CuGaBTe4 (I-4), -1% uniaxial strain along [001] by DFT (PBE) => average transverse strain 0.244 %
Sb₂Se₃ (No. 62), +3% strain applied along the [010] axis by PET-MAD-S 1.6+D3(BJ) (machine-learned potential) => volume 28.1 A^3/atom [expt.: unstrained Sb2Se3 (Pnma): volume = 27.09 Å³/atom (diffraction)]
EuBi3 (P4/mmm), +0.75% biaxial strain in the (001) plane by AM05+U => total magnetic moment per atom 0.00 Bohr magnetons per atom
GeBiSb₃Te₇ (No. 156) by HSE06@PBE (remark: doubtful: the step to a band edge, which was taken from another method's bands, may not hold here) => computed bandgap energy 0.33 eV